First-principles data

Task: estimate the PET-MAD-S 1.6 (machine-learned potential) result for SnThCs2S4 [#10] (remark: without LO-TO splitting).
Answer: highest Γ-point phonon frequency 295 cm^-1

Task: estimate the PET-MAD-S 1.6 (machine-learned potential) result for V2Ga [I4/mmm] (remark: without LO-TO splitting).
Answer: highest Γ-point phonon frequency 257 cm^-1

Q: What does PBEsol give for TiAgKRbOF5 [#44] (remark: without LO-TO splitting)?
A: The highest Γ-point phonon frequency is 863 cm^-1.

Task: estimate the PET-OMat-S (machine-learned potential) result for RhNbTa2 [#123] (remark: without LO-TO splitting).
Answer: highest Γ-point phonon frequency 228 cm^-1

Q: What does HSE06 give for ordered PbCdS1.5Te0.5 [#8] (under uniaxial strain of +0.8% in the [010] direction) (remark: without LO-TO splitting)?
A: The highest Γ-point phonon frequency is 238 cm^-1.

Q: What does PET-OMat-S (machine-learned potential) give for SnHf2 [#139] (remark: without LO-TO splitting)?
A: The highest Γ-point phonon frequency is 147 cm^-1.

Task: estimate the PET-OMat-S (machine-learned potential) result for ScSi2 [Cmcm] (remark: without LO-TO splitting).
Answer: highest Γ-point phonon frequency 426 cm^-1

Task: estimate the rigid-ion Morse (force field) result for SnMgO3 [#155] (remark: without LO-TO splitting).
Answer: highest Γ-point phonon frequency 765 cm^-1

Task: estimate the PBEsol result for CuAuSr2 [#38] (remark: without LO-TO splitting).
Answer: highest Γ-point phonon frequency 142 cm^-1

As measured, unstrained NbAs2 (monoclinic, C2/m) has a highest zone-centre phonon of 300 cm⁻¹ (single crystal, 10 K, polarized Raman scattering).
Task: estimate the N12 result for NbAs2 [#12] (+1.5% biaxial strain parallel to (100)) (remark: without LO-TO splitting).
Answer: highest Γ-point phonon frequency 299 cm^-1

Task: estimate the LDA result for Ca3Al [Pm-3m] (remark: without LO-TO splitting).
Answer: highest Γ-point phonon frequency 223 cm^-1

Q: What does MEAM (force field) give for L12 Co3Ti [#221] (+2.4% biaxial strain parallel to (110)) (remark: without LO-TO splitting)?
A: The highest Γ-point phonon frequency is 285 cm^-1.

Q: What does PET-OMat-S (machine-learned potential) give for ordered Ga0.6Al0.4As0.2Sb0.8 [#44] (remark: without LO-TO splitting)?
A: The highest Γ-point phonon frequency is 333 cm^-1.

Task: estimate the r2SCAN result for Ta2O5 [#65] (1.5 GPa) (remark: without LO-TO splitting).
Answer: highest Γ-point phonon frequency 877 cm^-1

Q: What does r2SCAN give for Ga4NP3 [P3m1] (remark: without LO-TO splitting)?
A: The highest Γ-point phonon frequency is 596 cm^-1.

Task: estimate the SevenNet-l3i5 (machine-learned potential) result for Zn2MgSr [#160] (remark: without LO-TO splitting).
Answer: highest Γ-point phonon frequency 203 cm^-1